Calculated properties

Formula & Space group & System & Method & Remark & Highest zone-center phonon [cm-1] & experimental value \\
\hline
CeSnO$_4$ & P4/mmm & -4.5% biaxial strain parallel to (001) & PBEsol & without LO-TO splitting & 625 & - \\
TiNb$_4$CN$_4$ & P3m1 & - & MACE-MPA-0 (machine-learned potential) & without LO-TO splitting & 548 & - \\
AgAuAl2O4 & P-6m2 & - & PBEsol+D3 & without LO-TO splitting & 796 & - \\
Ti2Sn & P63/mmc & - & PBEsol & without LO-TO splitting & 287 & - \\
Sc$_2$SSe$_2$ & Immm & - & r²SCAN & without LO-TO splitting & 296 & - \\
TiZrSnS$_6$ & Cm & - & MACE-MPA-0+D3(BJ) (machine-learned potential) & without LO-TO splitting & 337 & - \\
NbRuC & P3m1 & - & PBEsol & without LO-TO splitting & 624 & - \\
Ga5AlAs2Sb4 & P3m1 & - & PET-OMAD-S (machine-learned potential) & without LO-TO splitting & 324 & - \\
KNa2ZnH5 & Immm & -1.5% biaxial strain in the (001) plane & PBEsol & without LO-TO splitting & 1362 & - \\
Na3AuO & Pm-3m & +3% biaxial strain in the (001) plane & PBEsol & without LO-TO splitting & 405 & - \\
stannite-type Cu$_2$ZnGeTe$_4$ & - & uniaxially strained by -1.5% along [100] & r²SCAN & without LO-TO splitting & 224 & - \\
Ni4TeS3 & Pm & - & r2SCAN+rVV10 & without LO-TO splitting & 364 & - \\
1T-hafnium disulphide & P$\bar{3}$m1 & at 2 GPa & optB88-vdW & without LO-TO splitting & 342 & HfS2 (P-3m1) at ambient pressure: highest zone-centre phonon = 336 cm⁻¹ (single crystal, Raman scattering) \\
BaPd$_2$Sn & R$\bar{3}$m & keeping the BaRh$_2$Sn lattice & PBEsol & without LO-TO splitting & 200 & - \\
LaPd$_2$Sn & R$\bar{3}$m & - & PBEsol & without LO-TO splitting & 175 & - \\
HgAlSI & P3m1 & - & LDA & without LO-TO splitting & 445 & - \\